Computed values

formula; symmetry; system; functional; remark; result; expt.
tetragonal Ag6InPb; P4/mmm; -; LAK; -; volume 21 Å³/atom; -
monoclinic LaScTaNbO8; P2; -; MACE-MPA-0 (machine-learned potential); without LO-TO splitting; top optical phonon 771 cm-1; -
AlTlS2; P63/mmc; -; LDA; -; theoretical band gap 0.0 eV; -
CdCl2-type cobaltous chloride; -; -; rVV10; -; largest spin moment on one atom 2.505 μB; ordered moment = 3.1 μB (rhombohedral, for Co, neutron diffraction)
tetragonal TiCoCu2; P4mm; -; PET-OMAD-S (machine-learned potential); -; volume 12 Å³/atom; -
orthorhombic SnGeS2; Pmn2_1; -; LDA; -; hole mass (harmonic mean over directions) 0.298 m_e; -
rhombohedral InAlP2; R3m; fixed GaAlP2 cell; r2SCAN; -; theoretical smallest direct gap 2.582 eV; In0.5Al0.5P (zincblende random alloy, F-43m): smallest direct gap = 2.6 eV (film, low-temperature optical absorption)
CdHgSSe; R3m; -; r2SCAN; -; theoretical band gap 0.2 eV; -
alpha-Ti; P63/mmc; -; revTPSS; -; density of states within about 0.2 eV of the Fermi level 1.013 states/eV per atom; -
orthorhombic InAlN2; Pmmn; -; PBEsol; -; volume 10 Å³/atom; -
orthorhombic aluminum orthotantalate; Cmc2_1; -; PBEsol; -; theoretical smallest direct gap 3.248 eV; -
hexagonal zirconium(III) nitride; P6_3/mmc; uniaxial [0001] strain of +1%; AM05; -; volume 12 Å³/atom; unstrained ZrN (Fm-3m): volume = 11.99 Å³/atom (diffraction)
trigonal Hf2ZrNbS8; P-3m1; -; PBE+D3(BJ); -; energy of formation -1.5 eV/atom; -
trigonal Al3B3N4As2; P3m1; under an applied pressure of 4.5 GPa; r2SCAN+D3(BJ); -; change in volume -8.695 %; -
cubic K4SnS4; P-43m; (001) plane strained biaxially by -0.75%; PBEsol+D3(BJ); -; mean electron mass 0.46 m_e; -
Pb2ZrTiO6; Cm; -; PBE; doubtful; mean electron mass 0.81 m_e; -
trigonal Cs3Sb2Br9; P-3m1; -; PBE+D4; -; volume 38 Å³/atom; volume = 37.80 Å³/atom (diffraction)
monoclinic ScVCl8; P2; -; SevenNet-l3i5+D3(BJ) (machine-learned potential); -; lowest optical phonon at the zone centre (negative if imaginary) 42.46 cm⁻¹; -
hexagonal Cs6Se2ICl; P-6m2; -; LDA; -; volume 48 Å³/atom; -
TlBiSSe; P4/mmm; -; PBE; doubtful; "density of states within about 0.2 eV of the Fermi level 0.411 states/eV per atom; mean Fermi velocity 4.261 10⁵ m/s"; -
SrSnBi2; I4/mmm; -; r2SCAN; -; volume 32 Å³/atom; -
tetragonal Cd2ZnTe3; I-4m2; uniaxial [001] strain of -1%; bond-order (force field); -; lowest optical phonon at the zone centre (negative if imaginary) 60.24 cm⁻¹; -
Ba2AlVO6; Pmm2; -; PET-OMat-S (machine-learned potential); -; volume 13 Å³/atom; -
rhombohedral TiTaNb2Ru8; R3m; -; r2SCAN+rVV10; -; density of states within about 0.4 eV of the Fermi level 1.131 states/eV per atom; -
monoclinic CaZnO2; Cm; -; BLYP; -; mean electron mass 0.33 m_e; -
IrAgCuAl9; P4mm; +2.25% biaxial strain in the (001) plane; PBEsol; -; "density of states within about 0.4 eV of the Fermi level 0.354 states/eV per atom; mean in-plane stress, positive in tension 3.897 GPa"; -
In4AlP5; R3m; -1% biaxial strain in the (0001) plane; LDA; -; volume 24 Å³/atom; -
tetragonal Zr2NTe; P4/mmm; -; optB88-vdW; -; "density of states within about 0.2 eV of the Fermi level 0.776 states/eV per atom; mean Fermi velocity 5.738 10⁵ m/s"; -
BiSbSeTe2; Cm; -; r2SCAN; -; theoretical band gap 0.2 eV; -
orthorhombic Fe2CoPd3Ni2; Amm2; -; LAK; -; net moment 1.4 μB/atom; -
cubic FeCoZnSi; F-43m; under an applied pressure of 9 GPa; SCAN; -; net moment 1.0 μB/atom; -
GaAlBN3; Cm; at 16 GPa; rev-vdW-DF2; -; mean electron mass 0.56 m_e; -